{"compound": "Hf5ZrN6", "space_group": "P-6m2", "system": "at 16 GPa", "method": "r2SCAN", "DOS within ~0.4 eV of EF [states/eV per atom]": 0.221}
{"compound": "Mo3ReS8", "space_group": "P-6m2, No. 187", "method": "PBE", "DOS within ~0.4 eV of EF [states/eV per atom]": 0.255}
{"compound": "Pd2Te2SeS", "space_group": "P3m1, No. 156", "system": "P3m1 order with 50% unlike pairs", "method": "r2SCAN", "DOS within ~0.4 eV of EF [states/eV per atom]": 0.389}
{"compound": "TaWC2", "space_group": "Imma", "method": "PBE", "remark": "doubtful", "DOS within ~0.4 eV of EF [states/eV per atom]": 0.420}
{"compound": "RhPtCu2Al8", "space_group": "C222", "method": "PBE", "DOS within ~0.4 eV of EF [states/eV per atom]": 0.400}
{"compound": "Zr2TiN3", "space_group": "C2/m", "system": "C2/m order with 50% unlike pairs", "method": "PBEsol", "DOS within ~0.4 eV of EF [states/eV per atom]": 0.390}
{"compound": "Ni3GeSi2", "space_group": "Pm, No. 6", "system": "+1% uniaxial strain along [001]", "method": "LDA", "DOS within ~0.4 eV of EF [states/eV per atom]": 0.297}
{"compound": "Ti4NiP", "space_group": "P4/mcc", "system": "+1.5% biaxial strain in the (100) plane, other dimensions held", "method": "revPBE", "DOS within ~0.4 eV of EF [states/eV per atom]": 1.064}
{"compound": "Ni3B", "space_group": "Pnma, No. 62", "system": "at 12 GPa", "method": "PBEsol", "DOS within ~0.4 eV of EF [states/eV per atom]": 0.829}
{"compound": "Sc8P3I3", "space_group": "C2/m", "system": "-1.5% uniaxial strain along [001], other dimensions held", "method": "vdW-DF2", "DOS within ~0.4 eV of EF [states/eV per atom]": 0.828}
{"compound": "CoS2", "space_group": "Pa-3", "system": "spins ferromagnetic", "method": "PBE", "DOS within ~0.4 eV of EF [states/eV per atom]": 0.555, "DOS spin polarization near EF [%]": 28.92, "largest atomic spin magnetic moment [Bohr magnetons]": 0.749, "expt.": "CoS2 (pyrite, Pa-3): ordered moment = 0.9 μB (for Co, 2 K)"}
{"compound": "Zn3Ge3P4Br4", "space_group": "Imm2, No. 44", "system": "on the lattice of Zn3Ge3P4Cl4", "method": "vdW-DF", "remark": "doubtful", "DOS within ~0.4 eV of EF [states/eV per atom]": 0.178}
{"compound": "Hf3Nb2O10", "space_group": "I4/mmm, No. 139", "method": "r2SCAN", "DOS within ~0.4 eV of EF [states/eV per atom]": 0.544}
{"compound": "Ba3Ru2O7", "space_group": "I4/mmm", "method": "optB88-vdW", "DOS within ~0.4 eV of EF [states/eV per atom]": 0.462, "DOS spin polarization near EF [%]": -22.04, "largest atomic spin magnetic moment [Bohr magnetons]": 1.335}
{"compound": "TaW2MoSe8", "space_group": "Pmm2, No. 25", "system": "+2% biaxial strain in the (010) plane", "method": "PBE+D3(BJ)", "remark": "doubtful", "DOS within ~0.4 eV of EF [states/eV per atom]": 0.251}
{"compound": "Co3Ni2Si10", "space_group": "I4/mmm, No. 139", "system": "-2.4% biaxial strain in the (110) plane", "method": "PBE", "DOS within ~0.4 eV of EF [states/eV per atom]": 0.220, "energy relative to the unstrained structure [meV atom⁻¹]": 9.900, "⟨σ∥⟩ (tension positive) [GPa]": -5.188}